## InGa$_{5}$P$_{3}$As$_{3}$ (#156), at 1.5 GPa
PBEsol results
hole mass (harmonic mean over directions): 0.109 m_e

## ordered GeS$_{0.5}$Te$_{0.5}$ (#6)
SCAN results
theoretical smallest direct gap: 0.279 eV

## InSb$_{3}$Se$_{6}$, 2D slab
WC results
remark: doubtful
ionization potential: 5.25 eV

## ordered Sn$_{0.5}$Si$_{0.5}$O$_{2}$ (#65), -1.2% biaxial strain in the (010) plane
PBEsol results
lowest optical phonon at the zone centre (negative if imaginary): 108.1 cm⁻¹

## Ti$_{3}$CN$_{2}$ (#71), -2.4% biaxial strain in the (010) plane
PBEsol results
volume: 9.1 Å³ per atom

## Sn$_{2}$Si$_{4}$C$_{5}$Ge (#156)
PBE results
density of states within about 0.4 eV of the Fermi level: 0.151 states/eV per atom

## BaNi2GeAs (C2/m)
SevenNet-0 (machine-learned potential) results
bulk modulus: 60 GPa

## B2 MnZn
r2SCAN results
volume: 14.1 Å³ per atom
expt.: volume 14.47 Å³/atom (diffraction)

## perovskite NaCoF$_{3}$
r2SCAN results
largest spin moment on one atom: 2.740 μB
expt.: ordered moment 2.89 μB (for Co, 4 K, powder neutron diffraction)

## LaAs (#194), started as wurtzite
RPBE results
shear modulus (Hill average): 12.79 GPa
Young's modulus (Hill average): 35.18 GPa
energy relative to the rocksalt structure: 189.3 meV/atom

## matlockite (PbFCl), at 4 GPa
AM05 results
mean electron mass: 0.40 electron masses

## GaAlO$_{3}$ (#74), at 9 GPa
PBE0@PBE results
theoretical smallest direct gap: 5.108 eV
expt.: GaAlO3 (alloy, R-3c): band gap 6.45 eV (film, XPS energy-loss onset)